Calculated properties

We ran r2SCAN+rVV10 on cubic VN(100) grown on orthorhombic PtGe(011) and found that its work of separation is 1.32 J/m², its shortest distance across is 2.00 Å and its contact potential is -1.06 eV.
We ran r2SCAN on ErPt6Ga (P4/mmm) (remark: 4f moments left out) and found that its net magnetic moment is 0.00 μB per atom.
Experimentally, TaB (Cmcm) has a volume of 11.21 Å³/atom (diffraction). We ran r2SCAN on hexagonal tantalum monoboride (No. 194) and found that its volume is 11.6 Å³ per atom.
We ran r2SCAN+rVV10 on cubic BaSe(100) grown on tetragonal BaO2(001) and found that its work of separation is 0.460 J/m², its shortest distance across is 2.72 Å and its interface dipole is 0.311 eV.
We ran r2SCAN+rVV10 with HSE06 band edges on the tetragonal MgF2(100)/hexagonal MoS2(0001) heterointerface, fit 2 and found that its valence offset (film less substrate) is -5.44 eV and its conduction offset (film less substrate) is 2.75 eV.
When pyrochlore Y2Ge2O7 (Fd-3m) is calculated with r2SCAN, the density is 5.93 g/cm³, the energy above competing phases is -48 meV/atom and the cohesive energy is 6.12 eV/atom.
We ran r2SCAN+rVV10 on cubic NaBr(110) grown on cuprite Cu2O(110) and found that its shortest distance across is 2.25 Å.
Experiment gives Ba2TiO4 (monoclinic, P21/c) a formation enthalpy of -2233.4 kJ/mol (298 K). When hexagonal dibarium titanate (No. 180) is calculated with r2SCAN, the formation energy is -3.18 eV per atom.